compound & symmetry & case & method & remark & result & expt. \\
\hline
WAg12 & Im-3 & - & r2SCAN & - & formation energy per atom 0.35 eV per atom & - \\
Ni$_{5}$Co$_{2}$Fe$_{5}$ & C2/m & - & MACE-MPA-0 (machine-learned potential) & without LO-TO splitting & highest phonon wavenumber at q = 0 (without LO–TO splitting) 248 cm^-1 & - \\
SiTe2 & P21/c & - & LDA & - & computed electronic band gap 0.74 eV & - \\
VFe2 & I4/mmm & - & LDA & - & mean atomic volume 11.0 Å³ per atom & - \\
Zn$_{3}$Pt$_{4}$Cd & I4/mmm & - & r2SCAN & - & theoretical density 15.11 g/cc; average nearest-neighbour interatomic distance 2.683 angstrom; unit-cell parameter a 4.083 angstrom; unit-cell parameter c 14.36 angstrom; average Cd-site bond length (12 nearest neighbors) 2.824 angstrom & - \\
SnBa$_{2}$Te$_{3}$ & C2/c & external pressure of 4.5 GPa & TASK & - & computed smallest valence-to-conduction band gap at the same k-point 2.084 eV & - \\
Ta$_{2}$Pd$_{3}$S$_{8}$ & P$\bar{3}$m1 & - & PET-OMat-S+D3(BJ) (machine-learned potential) & - & arithmetic mean of the Voigt and Reuss shear moduli 7.63 GPa; polycrystalline Young's modulus (Hill) 20.44 GPa; C11 32.21 GPa; C12 13.58 GPa; C13 17.92 GPa; C33 27.37 GPa & - \\
Mg2Hf2SnO8 & C2/m & - & mBJ & - & computed electronic band gap 5.75 eV & - \\
Cu$_{3}$Au$_{5}$ & P4/mmm & - & EAM (force field) & - & arithmetic mean of the Voigt and Reuss shear moduli 35.13 GPa; polycrystalline Young's modulus (Hill) 97.24 GPa; C11 200.5 GPa; C12 105.6 GPa; C13 129.8 GPa; C33 141.8 GPa & - \\
C$_{10}$H$_{4}$Br$_{2}$N$_{4}$S$_{4}$ & P2$_{1}$/c & - & LDA & - & electron band mass 1.73 m₀ & - \\
Ga$_{2}$Co$_{21}$B$_{6}$ & Fm$\bar{3}$m & - & PBEsol & - & magnetic moment per atom 0.71 μB per atom & - \\
BaAg2MnS4 & I222 & +2.25% shear strain between [001] and [100] & HSE06 & - & magnetic moment per atom 0.39 μB per atom & - \\
NbLu$_{3}$O$_{7}$ & Pnma & - & MACE-MPA-0+D3(BJ) (machine-learned potential) & - & arithmetic mean of the Voigt and Reuss shear moduli 75.11 GPa; polycrystalline Young's modulus (Hill) 192.7 GPa; polycrystalline Poisson's ratio ν (Hill average) 0.283; longitudinal acoustic velocity (polycrystalline average) 5.340 km/s; polycrystalline shear wave velocity 2.940 km/s; θ$_{D}$^el 418.4 K & - \\
TaC & P-62m & - & AM05 & - & DOS within ~0.2 eV of E$_{F}$ 0.571 states/eV per atom & - \\
Mg2ZrTiO6 & R3 & - & mTASK & - & median optical transition energy 8.878 eV & - \\
MnGe$_{4}$S$_{5}$ & I4 & alternating spin-up and spin-down (101) planes & HSE06 & - & magnetic moment per atom 0.00 μB per atom & - \\
TiSnSe$_{4}$ & P$\bar{4}$2c & - & r2SCAN & - & unit-cell parameter a 5.835 angstrom; unit-cell parameter c 10.60 angstrom; theoretical density 4.441 g/cc; average nearest-neighbour interatomic distance 2.428 angstrom; shortest Se–neighbor distance in the first coordination shell 2.403 angstrom; distance from Se to its farthest first-shell neighbor 2.553 angstrom & - \\
Cd$_{4}$SiGe$_{3}$N$_{8}$ & P$\bar{4}$ & - & PET-OMAD-S (machine-learned potential) & - & C44 101.0 GPa; polycrystalline Poisson's ratio ν (Hill average) 0.306; longitudinal acoustic velocity (polycrystalline average) 6.207 km/s; polycrystalline shear wave velocity 3.282 km/s; θ$_{D}$^el 468.4 K & - \\
Nb$_{2}$Ti$_{2}$B$_{3}$ & R$\bar{3}$m & with the lattice vectors of Ti$_{2}$Nb$_{2}$C$_{3}$ & PBEsol & - & computed electronic band gap 0.00 eV & - \\
thiourea (CH4N2S) & Pnma & at 3 GPa & HSE06+D3 & - & computed electronic band gap 4.30 eV & - \\
Al$_{5}$Pt$_{4}$Ta & P4/mmm & with the lattice vectors of TaNi$_{4}$Al$_{5}$ & r2SCAN & - & DOS within ~0.2 eV of E$_{F}$ 0.275 states/eV per atom & - \\
PdCaO$_{3}$ & P6$_{3}$mc & - & MACE-MPA-0 (machine-learned potential) & - & mean atomic volume 13.9 Å³ per atom & - \\
Ni8CuAu3 & P-6m2 & - & PET-OMat-S (machine-learned potential) & - & C11 211.6 GPa; C12 229.1 GPa; C13 68.23 GPa; C33 353.6 GPa; C44 4.91 GPa & - \\
Hf$_{6}$NO & P$\bar{3}$ & -1% (0001) biaxial strain & PET-MAD-S 1.6 (machine-learned potential) & - & mean atomic volume 16.9 Å³ per atom & - \\
Bi$_{3}$SbSeTe$_{5}$ & R3m & - & rev-vdW-DF2 & - & mean atomic volume 33.2 Å³ per atom & - \\
C$_{10}$H$_{16}$N$_{4}$O$_{4}$ & P2$_{1}$/c & - & HSE06+D3(BJ) & without LO-TO splitting & highest phonon wavenumber at q = 0 (without LO–TO splitting) 3270 cm^-1 & - \\
SnGe$_{6}$Se$_{3}$Te$_{4}$ & R3m & (0001) in-plane biaxial strain of +1.5%, no out-of-plane cell relaxation & optB88-vdW & - & computed electronic band gap 0.48 eV & - \\
Ni$_{2}$YB$_{2}$ & Fddd & - & PBEsol & without LO-TO splitting & highest phonon wavenumber at q = 0 (without LO–TO splitting) 721 cm^-1 & - \\
C6H8Cl6Cu2N4 & P-1 & -0.8% biaxial strain in the (001) plane & r²SCAN+D3(BJ) & not the ground state & mean atomic volume 12.6 Å³ per atom & unstrained C6H8Cl6Cu2N4 (P-1): volume 13.16 Å³/atom (293 K, diffraction) \\
Al$_{4}$MgSr & P6/mmm & - & rSCAN & doubtful: it includes the strain energy of another functional's geometry & formation energy per atom -0.18 eV per atom & - \\
W$_{2}$SO$_{5}$ & P4mm & +1.2% shear deformation between [001] and [110] & HSE12 & - & computed smallest valence-to-conduction band gap at the same k-point 2.208 eV & - \\
Cu$_{4}$KS$_{3}$ & P4/mmm & - & r2SCAN & - & mean atomic volume 17.3 Å³ per atom & - \\